First-principles data

RhPd4HgCd4 (R3m, rhombohedral) by HSE06+D3 -> density 12.16 g/cm³, energy above competing phases 16 meV/atom
Ba12Mn23BeP24 (I222, orthorhombic) by HSEsol -> volume 21.1 Å³/atom
LaY7N8 (Fm-3m) by DFT (r2SCAN) -> bulk modulus 163 GPa
(11-20)-oriented 8H-silicon carbide surface (P6_3mc, hexagonal) by r2SCAN+rVV10 -> surface energy 3.35 J/m2; vs expt.: SiC (hexagonal, P63mc): mean surface energy = 3 J/m²
Ba3IrO6 (P2_1/c, monoclinic) by DFT (r2SCAN) -> bulk modulus 102 GPa
CuV2O6 (P-1) by r2SCAN+U -> shear modulus 28 GPa, Young's modulus 68 GPa
Gd3AuO6 (P-1, triclinic) by DFT (r2SCAN) -> bulk modulus 146 GPa
In19As14Te7 (P31m, trigonal) by DFT (r2SCAN) -> volume 31.1 Å³/atom
Zn3As2 (P-3m1) by r2SCAN+rVV10 -> formation energy -0.11 eV/atom; vs expt.: Zn3As2 (I41/acd): formation enthalpy = -136.4 kJ/mol (emf of a molten-salt cell)
CsSc3RuRhSn (I4/mmm, tetragonal) by DFT (r2SCAN) -> bulk modulus 34 GPa
Sr2Ir3Ge3 (P6_3/mcm, hexagonal) by r2SCAN+rVV10 -> density 8.40 g/cm³, energy above competing phases 324 meV/atom, cohesive energy 5.24 eV/atom, states at Fermi level 0.35 per eV per atom
Fe3AlSi2 (P4/mmm) by DFT (r2SCAN) -> volume 10.5 Å³/atom
Ba2Ir9Al9 (P4/nmm, tetragonal) by r2SCAN+rVV10 -> volume 16.8 Å³/atom
ordered Na0.5Li0.5Ga2 (Immm, orthorhombic) by r2SCAN+rVV10 -> formation energy -0.20 eV/atom
(001)-oriented Ca4TaO4 surface (P4/nmm, tetragonal) by DFT (r2SCAN) -> surface energy 0.72 J/m2
HgB4Se4 (P-3m1, trigonal) by DFT (r2SCAN) -> shear modulus 28 GPa, Young's modulus 67 GPa